hexagonal indium nitride, (112̄0) face, 5.3 Å thick film by HSE06 => theoretical minimum direct band gap 1.293 eV; vs experiment: bulk InN (P63mc): band gap 0.7 eV (photoluminescence)